Simulation summary

When the (110) surface of RhRuZr4 (P4/mmm) (6.9 Å thick layer) is calculated with r2SCAN, the work function Φ is 3.76 eV.

When the (001) surface of BaPd4Ge4 (I4/m) (9.5 Å film) is calculated with SCAN+rVV10, the work function Φ is 4.74 eV.

We ran r2SCAN+D3(BJ) on the (100) surface of Nb2Ti4CN5 (C2/m) (4.5 Å thick layer) and found that its work function Φ is 3.05 eV.

We ran OFR2 on the (110) surface of IrRhZnAl (F-43m) (6.3 Å film) and found that its work function Φ is 4.80 eV.

We ran GAM on a (001) film of Ir2O2F3 (about 11 Å thick (on the ordered crystal's own axes)) and found that its work function Φ is 6.26 eV.

When the (10-11) surface of Co6ScGe6 (P6/mmm) (3.8 Å thick layer) is calculated with LDA, the work function Φ is 4.53 eV.

When the (100) surface of CaAg2Ga (Pnma) (7.7 Å film) is calculated with r2SCAN, the work function Φ is 2.89 eV.

When the (10-10) surface of Ga3RhSc2 (P63/mmc) (4.5 Å thick layer) is calculated with HSE06, the work function Φ is 3.51 eV.

When the (11-20) surface of CuAg3 (P-6m2) (8.4 Å thick layer) is calculated with LDA, the work function Φ is 4.63 eV.

When the (100) surface of Y5SiSe5 (C2/m) (12.1 Å thick layer) is calculated with PBEsol (remark: doubtful), the work function Φ is 3.54 eV.

We ran HSE06 on the (10-10) surface of AlMn3Nb2 (P63/mmc) (4.2 Å thick layer) (remark: doubtful) and found that its work function Φ is 4.00 eV.

We ran r2SCAN+SOC on the (110) surface of AuAg4 (I4/mmm) (4.1 Å film) and found that its work function Φ is 4.60 eV.

When the (110) surface of IrYGe (Pnma) (3.6 Å thick layer) is calculated with r2SCAN, the work function Φ is 3.59 eV.

Experiment gives Cr (Im-3m) a work function of 4.5 eV. When the (311) surface of bcc Cr (3.8 Å thick layer) is calculated with r2SCAN (remark: doubtful), the work function Φ is 3.76 eV.

When a slab model of the (100) surface of InNi2Sc2 (around 7 Å in thickness, indices relative to the ordered structure's axes, outermost Ni exchanged for Fe) is calculated with PBEsol, the work function Φ is 3.47 eV.

We ran r2SCAN+rVV10 on the (010) surface of CoNb (Pnma) (5.9 Å thick layer) and found that its work function Φ is 4.59 eV.

When the (100) surface of Ru2YbSi2 (I4/mmm) (6.2 Å thick layer) is calculated with BEEF-vdW, the work function Φ is 4.49 eV.

We ran HSEsol on the (110) surface of Mo3W4 (C2/m) (4.3 Å thick layer) and found that its work function Φ is 4.70 eV.

We ran PBEsol on the (100) surface of CaMg2Zn9 (C2/m) (4.2 Å film) and found that its work function Φ is 4.09 eV.

We ran r2SCAN+D3(BJ) on a nanosheet of V2TiHfSe8 (C2/m) (2 ML) and found that its work function Φ is 5.72 eV.

When the (11-20) surface of Ga2Au2CaSr (P-3m1) (9.1 Å thick layer) is calculated with HSE06, the work function Φ is 3.31 eV.

We ran r2SCAN on the (010) surface of InTi3N (C2/m) (6.2 Å thick layer) and found that its work function Φ is 3.81 eV.

When the (010) surface of Ag5In2Sn2 (P-1) (10.1 Å film) is calculated with PBEsol+D3+SOC, the work function Φ is 4.13 eV.

We ran HSE06 on the (110) surface of GaRu4Ti5 (P4/mmm) (4.3 Å thick layer) and found that its work function Φ is 4.44 eV.